At the r²SCAN+U level, SnFe$_{2}$Rb$_{2}$Si$_{5}$O$_{16}$ (space group P1) shows a max. atomic moment of 3.83 μB, a magnetisation μ$_{0M}$ of 0.00 T and an energy by which FM order is favored over the best competing order of -5 meV per magnetic atom.
According to DFT-r2SCAN, Ti6Fe7Al16 (space group Fm-3m) has a max. atomic moment of 2.12 μB, a magnetisation μ$_{0M}$ of 0.09 T, a magnitude of the spin polarization at the Fermi level of 4 % and an energy by which FM order is favored over the best competing order of -84 meV per magnetic atom.
According to DFT-r2SCAN, Cr2CoB2 (space group Cmmm) has a max. atomic moment of 1.80 μB, a magnetisation μ$_{0M}$ of 1.15 T, a magnitude of the spin polarization at the Fermi level of 16 % and an energy by which FM order is favored over the best competing order of 5 meV per magnetic atom.
At the DFT-r2SCAN level, Pt$_{7}$Ni$_{3}$B (space group Cmcm) (remark: the magnetic order is undecided) shows a max. atomic moment of 1.04 μB, a magnetisation μ$_{0M}$ of 0.30 T, a magnitude of the spin polarization at the Fermi level of 17 % and an energy by which FM order is favored over the best competing order of 2 meV per magnetic atom.
According to r²SCANh, delafossite FeCuO$_{2}$ (space group R-3m) (remark: the magnetic order is undecided) has a max. atomic moment of 3.99 μB and a magnetisation μ$_{0M}$ of 0.00 T. When it is measured, the ordered moment is 4.4 μB (for Fe, by neutron diffraction) and the saturation moment per atom is 1.25 μB (delafossite, rhombohedral, powder, in a saturating field, 8 K, pulsed-field magnetization).
According to r²SCAN+U, Mo7Si16PO48 (space group P1) (remark: the magnetic order is undecided) has a max. atomic moment of 1.61 μB, a magnetisation μ$_{0M}$ of 0.01 T and an energy by which FM order is favored over the best competing order of -9 meV per magnetic atom.
At the DFT-r2SCAN level, Cu$_{4}$Ni$_{15}$Co (space group Cmme) shows a max. atomic moment of 2.01 μB, a magnetisation μ$_{0M}$ of 0.68 T, a magnitude of the spin polarization at the Fermi level of 69 % and an energy by which FM order is favored over the best competing order of 10 meV per magnetic atom.
At the DFT-r2SCAN level, CaGd2ThS6 (space group Pmn21) (remark: the magnetic order is undecided) shows a max. atomic moment of 6.98 μB, a magnetisation μ$_{0M}$ of 0.00 T and an energy by which FM order is favored over the best competing order of -2 meV per magnetic atom.
At the r²SCAN+U level, TcCu$_{16}$Y$_{7}$O$_{32}$ (space group C2) (remark: the magnetic order is undecided) shows a max. atomic moment of 0.64 μB, a magnetisation μ$_{0M}$ of 0.00 T and an energy by which FM order is favored over the best competing order of -14 meV per magnetic atom.
According to DFT-r2SCAN, GaZrSc$_{2}$ (space group P4/mmm) (remark: the magnetic order is undecided) has a max. atomic moment of 0.71 μB, a magnetisation μ$_{0M}$ of 0.30 T, a magnitude of the spin polarization at the Fermi level of 6 % and an energy by which FM order is favored over the best competing order of 2 meV per magnetic atom.
According to r²SCAN+rVV10, MnZnF$_{6}$ (space group R-3) has a max. atomic moment of 2.44 μB, a magnetisation μ$_{0M}$ of 0.39 T and an energy by which FM order is favored over the best competing order of 1 meV per magnetic atom. In the lab, it shows a saturation moment per atom of 0.359 μB (LiSbF6 type, 4.2 K, magnetization vs 1/H).
According to r²SCAN+U, beta-Cr$_{2}$CaO$_{4}$ has a max. atomic moment of 2.42 μB, a magnetisation μ$_{0M}$ of 0.00 T and an energy by which FM order is favored over the best competing order of -13 meV per magnetic atom. In experiments on it, the ordered moment is 2.88 μB (for Cr, 1.5 K, neutron powder diffraction).
At the r²SCAN+rVV10 level, Bi$_{32}$Cu$_{24}$ThEuLa$_{22}$ (space group I-4) (remark: the magnetic order is undecided) shows a max. atomic moment of 6.81 μB, a magnetisation μ$_{0M}$ of 0.04 T and an energy by which FM order is favored over the best competing order of 0.0 meV per magnetic atom.
According to DFT-r2SCAN, AuFe$_{2}$ (space group I4$_{1}$/amd) has a max. atomic moment of 3.13 μB, a magnetisation μ$_{0M}$ of 1.67 T, a magnitude of the spin polarization at the Fermi level of 53 % and an energy by which FM order is favored over the best competing order of 57 meV per magnetic atom.
At the DFT-r2SCAN level, Nb$_{2}$TlO$_{5}$ (space group Pnma) shows a max. atomic moment of 0.20 μB, a magnetisation μ$_{0M}$ of 0.00 T and an energy by which FM order is favored over the best competing order of -16 meV per magnetic atom.
At the DFT-r2SCAN level, Cr4ZrN5 (space group C2/m) shows a max. atomic moment of 2.33 μB, a magnetisation μ$_{0M}$ of 0.00 T, a magnitude of the spin polarization at the Fermi level of 0.00 % and an energy by which FM order is favored over the best competing order of -63 meV per magnetic atom.
At the DFT-r2SCAN level, NaGdAg6V8O8F32 (space group P1) (remark: the magnetic order is undecided) shows a max. atomic moment of 6.85 μB, a magnetisation μ$_{0M}$ of 0.14 T and an energy by which FM order is favored over the best competing order of 0.0 meV per magnetic atom.
At the r²SCAN+U level, FeTiTaO6 (space group C2/m) shows a max. atomic moment of 3.88 μB, a magnetisation μ$_{0M}$ of 0.00 T and an energy by which FM order is favored over the best competing order of -118.6 meV per magnetic atom.
At the DFT-r2SCAN level, ZrY$_{4}$Si$_{3}$ (space group I4/mcm) shows a max. atomic moment of 0.82 μB, a magnetisation μ$_{0M}$ of 0.24 T and a magnitude of the spin polarization at the Fermi level of 48 %.
At the DFT-r2SCAN level, ZnCo$_{2}$Si (space group P4/mmm) shows a max. atomic moment of 0.62 μB, a magnetisation μ$_{0M}$ of 0.00 T, a magnitude of the spin polarization at the Fermi level of 0.00 % and an energy by which FM order is favored over the best competing order of -12.9 meV per magnetic atom.
At the DFT-r2SCAN level, Co$_{6}$Fe$_{5}$Si (space group Immm) shows a max. atomic moment of 3.14 μB, a magnetisation μ$_{0M}$ of 2.18 T, a magnitude of the spin polarization at the Fermi level of 5 % and an energy by which FM order is favored over the best competing order of 157 meV per magnetic atom.
At the DFT-r2SCAN level, Ir$_{3}$Os$_{8}$Mn$_{2}$Hf$_{11}$ (space group P-3m1) shows a max. atomic moment of 4.07 μB, a magnetisation μ$_{0M}$ of 0.14 T, a magnitude of the spin polarization at the Fermi level of 21 % and an energy by which FM order is favored over the best competing order of 28 meV per magnetic atom.
According to DFT-r2SCAN, Y$_{2}$Nd$_{3}$Ge$_{3}$ (space group P6$_{3}$/mcm) (remark: 4f moments left out; the magnetic order is undecided) has a max. atomic moment of 0.12 μB, a magnetisation μ$_{0M}$ of 0.05 T, a magnitude of the spin polarization at the Fermi level of 19 % and an energy by which FM order is favored over the best competing order of 1 meV per magnetic atom.
At the DFT-HSE06 level, CrBO$_{3}$ (space group Pnma) shows a max. atomic moment of 2.46 μB, a magnetisation μ$_{0M}$ of 0.00 T and an energy by which FM order is favored over the best competing order of -2 meV per magnetic atom.